| formula | symmetry | theory | remark | formation energy [eV per atom] | experimental value |
|---|---|---|---|---|---|
| Ga4PSb3 | Cmmm | HSE | doubtful: it includes the strain energy of another functional's geometry | 0.07 | - |
| Li3PTe4 | I-43m | SevenNet-l3i5 (machine-learned potential) | - | -0.52 | - |
| Al5P2As3 | I-4m2 | r2SCAN-L | - | -0.66 | - |
| NbTaZr2Ge2 | Immm | HSE | - | -0.80 | - |
| Al4Ru3Fe | P4/mmm | GGA-PBEsol | - | -0.56 | - |
| YHBr2 | P6_3/mmc | rVV10 | - | -1.76 | - |
| Ga5HfTi2 | I4mm | HSE | doubtful: it includes the strain energy of another functional's geometry | -0.36 | - |
| W5Sc | Cmmm | PET-MAD-S 1.6 (machine-learned potential) | - | 0.03 | - |
| MgPtPd2 | P4/mmm | vdW-DF-cx | - | -0.49 | - |
| Re3Ir | Pm-3m | r²SCAN | - | -0.11 | - |
| AlCoNiTi | F-43m | PET-OMat-S (machine-learned potential) | - | -0.60 | - |
| GeHfO3 | R3m | GGA-PBEsol | - | -2.57 | - |
| SrBa3S4 | Cmmm | GGA-PBEsol | - | -2.14 | - |
| Pt4VMnHf2 | Cmmm | GGA-PBEsol | doubtful | -0.73 | - |
| KGeP | P3m1 | PET-OMat-S+D3(BJ) (machine-learned potential) | - | -0.32 | - |
| La2AsS | P4/mmm | HSE | - | -2.12 | - |
| V3ZrB4 | Pmm2 | LAK | doubtful: it includes the strain energy of another functional's geometry | -0.77 | - |
| Cu2LaAsP | I4mm | GGA-PBEsol | - | -0.75 | - |
| Zr3Pd5AuAl3 | Imm2 | r²SCAN | - | -0.80 | - |
| Co2Pt8ZnCd | I4/mmm | GGA-PBEsol | - | -0.17 | - |
| AlIn3Zn2O8 | R-3m | GGA-PBEsol | - | -1.80 | - |
| chalcopyrite cadmium tin arsenide | I-42d | r2SCAN+D3(BJ) | doubtful: it includes the strain energy of another functional's geometry | -0.18 | formation enthalpy = -60.7 kJ/mol |
| Mg2C3 | Pnnm | vdW-DF3-opt1 | - | 0.09 | formation enthalpy = 79.5 kJ/mol (quoted from the NIST-JANAF tables) |
| Ag4KCsRb2Te4 | C2/m | AM05 | doubtful: it includes the strain energy of another functional's geometry | -0.60 | - |